DFT results

1. beryllium oxide (Pm-3n), point defect N_O, 1 in 24: r²SCAN calculated widest gap near the Fermi level 3.085 eV, calculated gap between filled and empty levels 1.640 eV; vs observed: undoped BeO (P63mc): band gap = 10.6 eV
2. double perovskite strontium aluminum niobate, point defect Ru_Al, 1 in 4: LDA calculated widest gap near the Fermi level 1.452 eV, calculated gap between filled and empty levels 0.000 eV
3. ordered Mg0.5Zn0.5O (P3m1): HSE06@PBE calculated widest gap near the Fermi level 3.611 eV, calculated gap between filled and empty levels 3.611 eV; vs observed: Mg0.5Zn0.5O (alloy, P63mc): band gap = 4.5 eV (film)
4. Rb2NiBr4Cl2 (I4/mmm), point defect Co_Ni, 1 in 4: ωB97X calculated widest gap near the Fermi level 4.682 eV, calculated gap between filled and empty levels 4.682 eV, net spin moment of the cell 1 μB, largest spin moment on one atom 1.428 μB
5. trirutile zinc tantalate, point defect Ge_O (site 1 of 2), 1 in 24: HISS calculated widest gap near the Fermi level 2.276 eV, calculated gap between filled and empty levels 1.716 eV; vs observed: undoped ZnTa2O6 (Pbcn): band gap = 4.36 eV
6. Cs2NpBr6 (Fm-3m): r²SCANh (remark: doubtful) calculated widest gap near the Fermi level 2.002 eV, calculated gap between filled and empty levels 2.002 eV
7. magnesium aluminate (I41/amd), point defect Se_Al, 1 in 8: GW (G0W0@r²SCAN) calculated widest gap near the Fermi level 2.899 eV, calculated gap between filled and empty levels 2.899 eV
8. HfSnO4 (Pmn21): HSE06@PBE calculated widest gap near the Fermi level 4.125 eV, calculated gap between filled and empty levels 4.125 eV
9. V2SiO5 (I41/amd), point defect Zr_V, 1 in 8: TPSSh (remark: doubtful: the moment doesn't fit the electron count, so bands are partly filled on this k-mesh) calculated widest gap near the Fermi level 0.649 eV, calculated gap between filled and empty levels 0.000 eV, net spin moment of the cell 14.75 μB, largest spin moment on one atom 2.001 μB
10. Ba3GeO5 (P-43m), point defect In_Ge, 1 in 4: PBEsol+D3(BJ) calculated widest gap near the Fermi level 2.650 eV, calculated gap between filled and empty levels 0.000 eV
11. Rb3IrO4 (I4/mmm), point defect Cl_O, 6.25% Cl: HISS calculated widest gap near the Fermi level 1.958 eV, calculated gap between filled and empty levels 1.958 eV, net spin moment of the cell 7 μB, largest spin moment on one atom 0.842 μB
12. α-sodium dichromate, point defect Cl_O (site 1 of 7), 1 in 28: r²SCAN+rVV10 (remark: doubtful) calculated widest gap near the Fermi level 1.424 eV
13. melilite-type Ba2FeGe2O7, point defect v_Fe^{×}, 48-atom cell: HSE06 calculated widest gap near the Fermi level 1.681 eV, calculated gap between filled and empty levels 0.927 eV, net spin moment of the cell 14 μB, largest spin moment on one atom 4.018 μB
14. silicon monosulfide, point defect v_S^{×} in a sheet, 48-atom cell: PBEsol calculated widest gap near the Fermi level 0.246 eV, calculated gap between filled and empty levels 0.246 eV
15. Rb3OI (Pm-3m), point defect S_I, 1 in 8: DD-RSH-CAM (remark: doubtful: the k-mesh, or the interpolation on it, may be too coarse) calculated widest gap near the Fermi level 2.232 eV
16. chalcopyrite silver indium sulfide: HSE06 calculated widest gap near the Fermi level 1.539 eV, calculated gap between filled and empty levels 1.539 eV; vs observed: band gap = 1.9 eV (chalcopyrite, 298 K, low-temperature form)